Simulation summary

DFT-r2SCAN run on hexagonal BaCuAs (space group P-6m2) finished: elastic stiffness c33 = 104.1 GPa, elastic stiffness c44 = 30.52 GPa, polycrystalline Poisson's ratio ν (Hill average) = 0.232, polycrystalline longitudinal sound velocity = 4.179 km/s, shear sound speed (polycrystalline) = 2.468 km/s, elastic-constant Debye temperature T_D = 278.4 K
PET-OMAD-S (machine-learned potential) run on monoclinic silicon dioxide (space group P2_1/c), (001) in-plane biaxial strain of -0.8% finished: average volume per atom = 14.8 Å³ per atom; vs experiment: unstrained SiO2 (P3221): volume = 12.56 Å³/atom (diffraction)
SOGGA run on Nb2HfC3 (space group Immm) finished: ΔH_f = -0.78 eV per atom
DFT-PBEsol run on hexagonal Ti2CuAg3 (space group P-6m2), +1.5% biaxial strain parallel to (11-20), zero out-of-plane strain finished: calculated energy band gap = 0.00 eV
DFT-HSE06 run on orthorhombic CaAu3Ga2 (space group Cmmm) finished: density of states N(E) averaged over approximately E_F ± 0.4 eV = 0.288 states/eV per atom, highest zone-center phonon frequency of the computed cell = 228.3 cm-1
DFT-PBEsol run on LuWN3 (space group Ama2) (remark: without LO-TO splitting) finished: highest phonon wavenumber at q = 0 (without LO–TO splitting) = 930 cm-1
SOGGA run on orthorhombic Mg4Bi2AsPO12 (space group Amm2), at 1.5 gigapascals finished: calculated energy band gap = 3.54 eV
WC run on cubic CrRh3 (space group Pm-3m) finished: density of states N(E) averaged over approximately E_F ± 0.2 eV = 0.987 states/eV per atom, average band velocity magnitude at E_F = 4.658 10⁵ m/s, spin polarization ratio near the Fermi energy = 34.13 %, maximum site-projected spin moment = 1.959 μ_B